{"compound": "monoclinic ScOF", "system": "biaxial ε∥ = +1%, (001) plane", "experimental value": "unstrained ScOF (P21/c): volume = 11.46 Å³/atom (diffraction)", "method": "PET-OMat-S+D3(BJ) (machine-learned potential)", "average volume per atom [Å³/atom]": 11.7}
{"compound": "NbPt4Se8Te2", "space_group": "P3m1, No. 156", "system": "pressurized to 2 GPa", "method": "rVV10", "D(E) averaged from about 0.4 eV below to about 0.4 eV above EF [states/eV per atom]": 0.396}
{"compound": "Ag2HgGeSSe3", "space_group": "Cm, No. 8", "method": "HSE06 hybrid DFT", "average volume per atom [Å³/atom]": 25.8}
{"compound": "PtPdSi", "space_group": "Amm2", "system": "-1.5% uniaxial strain along [100]", "method": "PET-OMat-S (machine-learned potential)", "average volume per atom [Å³/atom]": 14.6}